- ε-FeSi (P213), +2.4% uniaxial strain along [001], other dimensions held: GW (G0W0 from PBEsol) (remark: doubtful: the step to a band edge, which was taken from another method's bands, may not hold here) calculated lowest direct band-gap energy E_dir 0.165 eV [lab value: unstrained FeSi (cubic FeSi (B20), P213): smallest direct gap 0.07 eV (single crystal, 7 K, spectroscopic ellipsometry)]
- O5 Si1 Zn3 (P4/nmm), under biaxial strain of +1% in the (001) plane, other dimensions fixed: mBJ calculated lowest direct band-gap energy E_dir 3.565 eV
- AlNbO4 (P-4m2), at 20 GPa: PBE0@PBE calculated lowest direct band-gap energy E_dir 5.105 eV
- Ga1 In3 Te4 (P3m1), (0001) in-plane biaxial strain of -1%: PBE+D3(BJ) calculated lowest direct band-gap energy E_dir 0.289 eV
- Hg2 Se1 Te6 Zn5 (Imm2), lattice fixed to that of Cd5Hg2SeTe6: HSE calculated lowest direct band-gap energy E_dir 0.750 eV
- cubic BaTiO3 (Pm-3m): BLYP calculated lowest direct band-gap energy E_dir 1.814 eV [lab value: band gap 3.41 eV (thermal gap from high-temperature equilibrium conductivity (above 600 C), conductivity minimum vs PO2)]
- Cl1 H1 Na2 (R-3m): GW (G0W0 from PBE) calculated lowest direct band-gap energy E_dir 6.635 eV
- K1 O6 Sc1 Ti2 (Fm-3m): GW (G0W0 from PBE) calculated lowest direct band-gap energy E_dir 2.384 eV
- As1 Li3 (P6_3/mmc): HSE06@PBE calculated lowest direct band-gap energy E_dir 2.571 eV
- O6 P2 Zn1 (C2/c), +6.75% shear deformation between [001] and [010]: HSE06@PBE calculated lowest direct band-gap energy E_dir 6.647 eV
- In1 Na1 O8 W2 (P2), lattice fixed to that of CuInW2O8: HSE calculated lowest direct band-gap energy E_dir 4.649 eV
- O13 Pb4 Sb2 Zr2 (Imm2): PBE0@PBE calculated lowest direct band-gap energy E_dir 4.227 eV
- Cd1 S2 Sn1 (R3m), uniaxially strained by +1.5% along [1-100]: GW (G0W0 from PBE) calculated lowest direct band-gap energy E_dir 1.292 eV
- Mg1 O5 Zn4 (P3m1), P3m1 configuration, 10% heteroatomic pairs: HSE06@PBE calculated lowest direct band-gap energy E_dir 2.720 eV [lab value: Zn0.8Mg0.2O (alloy, Fm-3m): smallest direct gap 4.73 eV (film, abstract says band gap)]
- Cd1 In2 O6 Si1 (I4/m), lattice fixed to that of MgIn2SiO6: r²SCAN calculated lowest direct band-gap energy E_dir 1.130 eV
- MoSSe (P-6m2), +3% biaxial strain in the (0001) plane: LDA (remark: doubtful: the gap is so narrow that the bands may be crossed or inverted) calculated lowest direct band-gap energy E_dir 0.624 eV
- In5P4As (R3m), +2.25% shear strain between [0001] and [1-100]: LAK calculated lowest direct band-gap energy E_dir 0.941 eV
- Mo3 O12 W1 (Pm), under biaxial strain of +1.5% in the (001) plane, other dimensions fixed: PBE0 calculated lowest direct band-gap energy E_dir 4.534 eV
- As1 Ga1 In1 P1 (Cm), (001) in-plane biaxial strain of -1.5%: HSE06@PBE calculated lowest direct band-gap energy E_dir 0.844 eV
- Mg1 O2 Zn1 (C2/m): r²SCAN+D4 calculated lowest direct band-gap energy E_dir 3.071 eV [lab value: Mg1 O2 Zn1 (alloy, P63mc): band gap 4.5 eV (film)]
- Al1 Ga1 O6 Sc2 (P-6m2), uniaxially strained by +0.8% along [0001]: HSE calculated lowest direct band-gap energy E_dir 5.094 eV
- O4 Si1 Sn1 (F-43m), at a pressure of 1.5 GPa: GGA-PBEsol calculated lowest direct band-gap energy E_dir 3.094 eV
- Si1 Sn1 (Imm2): PBE0 calculated lowest direct band-gap energy E_dir 0.834 eV
- Be3 Hg1 O4 (Amm2): HSEsol calculated lowest direct band-gap energy E_dir 2.543 eV
- O4 Si1 Zr1 (P2/c), at a pressure of 1.5 GPa: PBE0@PBE calculated lowest direct band-gap energy E_dir 6.600 eV
- WMoO6 (Pc), +1.2% shear strain between [001] and [010]: HSE06@PBE calculated lowest direct band-gap energy E_dir 3.451 eV
- I2 K1 Na1 (R-3m), under biaxial strain of +3% in the (0001) plane, other dimensions fixed: GW (G0W0 from PBE) calculated lowest direct band-gap energy E_dir 5.752 eV
- thortveitite-type Mg2As2O7 (C2/m), uniaxially strained by +0.8% along [100]: HSE06@PBE calculated lowest direct band-gap energy E_dir 5.138 eV
- O3 Sb2 (P-3m1): PBE0 calculated lowest direct band-gap energy E_dir 2.053 eV [lab value: O3 Sb2 (orthorhombic, Pccn): optical gap 3.3 eV]
- I2 Te1 (P4_2/mnm), at a pressure of 1 GPa: r²SCAN+D3(BJ) calculated lowest direct band-gap energy E_dir 1.010 eV
- Si2N2O (Cmc21), +2% uniaxial strain along [100], other dimensions held: GW (G0W0 from PBE) calculated lowest direct band-gap energy E_dir 6.746 eV
- Cd2 S3 Se1 Zn2 (P3m1), (0001) in-plane biaxial strain of +0.5%: GGA-PBE calculated lowest direct band-gap energy E_dir 0.907 eV